We ran evGW0@r2SCAN on BSe (boron monoselenide) (space group R3̄m, no. 166) (+0.8% biaxial strain in the (0001) plane) and found that its calculated bandgap energy is 2.9 eV. We ran HSE on ε-FeSi (space group P213) and found that its calculated bandgap energy is 1.5 eV. Experiment gives it a band gap of 0.05 eV (B20 (ε)). We ran LC-ωPBE on Pb3GeSe4 (space group R-3m) and found that its calculated bandgap energy is 4.9 eV. We ran LDA+SOC on NbVB₈ (space group C2/m, no. 12) (at 6 GPa) and found that its calculated bandgap energy is 0.0 eV. We ran HSE on Zr₂TiGa (space group P4/mmm, no. 123) (on the lattice of Zr2TiSn) and found that its calculated bandgap energy is 0.0 eV. When ZnSi (space group Pnma) (on the lattice of MgSi) is calculated with r2SCAN+SOC, the calculated bandgap energy is 0.0 eV. When Re2S2SeTe (space group P3m1) is calculated with DFT-LDA, the calculated bandgap energy is 0.0 eV. We ran B1WC on GaPS2Se2 (space group C2) and found that its calculated bandgap energy is 2.9 eV. When Sc₂TiGa (space group P4/mmm, no. 123) is calculated with HSE, the calculated bandgap energy is 0.0 eV. When ordered Sc₀.₅Ga₀.₅N (space group Cm, no. 8) (+1% uniaxial strain along [010]) is calculated with HSE, the calculated bandgap energy is 2.9 eV. We ran HSE on Ba₂Sc₂O₅ (space group P4/mmm, no. 123) and found that its calculated bandgap energy is 2.9 eV. We ran HSE on Ag₂ZnSe₄ (space group I4₁/a, no. 88) and found that its calculated bandgap energy is 0.0 eV. When In₂SSe₂ (space group C2/m, no. 12) is calculated with HSE, the calculated bandgap energy is 1.2 eV. When Al4B2As3Sb3 (space group P3m1) is calculated with DFT-LDA, the calculated bandgap energy is 0.0 eV. We ran HSE on ReRh₂ (space group Cmcm, no. 63) (+2% biaxial strain in the (010) plane) and found that its calculated bandgap energy is 0.0 eV. When Rb₃YCl₆ (space group R3̄, no. 148) is calculated with HSE, the calculated bandgap energy is 6.5 eV. When stannite-type copper zinc tin selenide (-2% biaxial strain in the (110) plane) is calculated with HSE, the calculated bandgap energy is 0.6 eV. Experimentally, unstrained Cu2ZnSnSe4 (tetragonal (kesterite or stannite), I-4) has a band gap of 0.93 eV (300 K, spectroscopic ellipsometry). We ran HSE on BaSnO₃ (barium metastannate) (space group C2/m, no. 12) and found that its calculated bandgap energy is 3.9 eV. Measurements on BaSnO3 (perovskite, Pm-3m) find a band gap of 3.1 eV. We ran HSE12s on Hg₇S₂Se₃Te₂ (space group R3m, no. 160) and found that its calculated bandgap energy is 0.0 eV. We ran HSE on ordered Ga₂Te₁.₅Se₁.₅ (space group P1, no. 1) (at 6 GPa) and found that its calculated bandgap energy is 1.7 eV. We ran DFT-LDA on Cd4HgTe5 (space group R3m) and found that its calculated bandgap energy is 0.4 eV. Experimentally, Cd4HgTe5 (alloy, F-43m) has a band gap of 1.05 eV (300 K, optical transmission). We ran HSE on Ca₃PBr₃ (space group Pm3̄m, no. 221) and found that its calculated bandgap energy is 2.6 eV. When Al₃PAs₂ (space group P3m1, no. 156) is calculated with rev-vdW-DF2, the calculated bandgap energy is 1.4 eV. We ran HSE on LaHS₂ (space group P2₁/m, no. 11) (-2% uniaxial strain along [100]) and found that its calculated bandgap energy is 3.4 eV. We ran HSE06+D3(BJ) on Hf₃STe₃Se₂ (space group P1, no. 1) and found that its calculated bandgap energy is 0.5 eV. We ran HSEsol on V₅Cr (space group Cmmm, no. 65) (remark: doubtful: it relaxed to a cell whose proportions differ from the given one's by over 8%) and found that its calculated bandgap energy is 0.0 eV. We ran HSE on Li3BrICl (space group Cc) (-1.5% biaxial strain in the (100) plane) and found that its calculated bandgap energy is 5.5 eV. When Pd₂NiRu₅ (space group I4/mmm, no. 139) is calculated with r²SCAN, the calculated bandgap energy is 0.0 eV. We ran HSE on KAgZrF6 (space group P312) and found that its calculated bandgap energy is 5.4 eV. When reidite (zirconium(IV) silicate) (+2.4% biaxial strain in the (001) plane, other dimensions held) is calculated with DD-PBE0, the calculated bandgap energy is 6.3 eV. In the lab, unstrained ZrSiO4 (phase not stated) shows a band gap of 6.5 eV (approximate). When In₆P₃AsSb₂ (space group P3m1, no. 156) (-0.5% uniaxial strain along [1-100]) is calculated with HISS, the calculated bandgap energy is 0.3 eV. When Na2AuCoO4 (space group Cm) (-0.75% biaxial strain in the (100) plane) is calculated with HSE, the calculated bandgap energy is 3.7 eV.